- CrMnO4 (Cmmm): LDA magnetic moment per atom 0.14 Bohr magnetons per atom [lab value: Mn0.5Cr0.5O2 (alloy, orthorhombically distorted rutile, CaCl2 type, Pnnm): saturation moment per atom 0.107 μB]
- hexagonal Ni2In (P63/mmc): PBEsol atomic volume 13.4 Å³ per atom [lab value: volume 12.97 Å³/atom (diffraction)]
- Ag2CuAl (P3m1), -0.8% uniaxial strain along [11-20]: PBE+D3 N(E) within ~0.2 eV of E_F 0.199 states/eV per atom
- Cs2Fe5Sb4 (Cmcm): PBE max. atomic spin moment m_s 2.700 μ_B